First-principles data

Task: estimate the PBE+D3(BJ) result for WMoSe4 [P-6m2] (+1.2% biaxial strain in the (0001) plane).
Answer: computed Eg 0.8 eV
Measurements on Mo0.5W0.5Se2 (monolayer, P63/mmc) find an optical gap of 1.65 eV (monolayer, 12 K, photoluminescence).

Q: What does HSE06@PBE give for barium strontium zirconium oxide (BaSrZr2O6) [Cmmm]?
A: The computed Eg is 5.0 eV.

Q: What does HSE06@PBE give for BaSrZrSnO6 [F-43m] ((001) biaxial strain, ε = +1.2%)?
A: The computed Eg is 5.9 eV.

Q: What does PBE give for ordered Sn0.5Si0.5O2 [Pmn2_1] (Pm atomic arrangement with 33% mixed pairs)?
A: The computed Eg is 2.1 eV.

Q: What does PBEsol give for ordered Ge0.5Si0.5O2 [Cmmm] (uniaxial [001] strain of +2.4%, laterally clamped)?
A: The computed Eg is 2.6 eV.

Task: estimate the PBEsol+D3 result for AlB3N4 [P-6m2] (P = 1 GPa).
Answer: computed Eg 2.2 eV

Task: estimate the LAK result for cesium potassium silver antimonide (Cs3KAg2Sb2) [Pm] ((001) biaxial strain, ε = +1.5%).
Answer: computed Eg 1.4 eV

Task: estimate the HSE06 result for Sn3Si4Ge7 [R3m] ((0001) biaxial strain, ε = +1%).
Answer: computed Eg 0.0 eV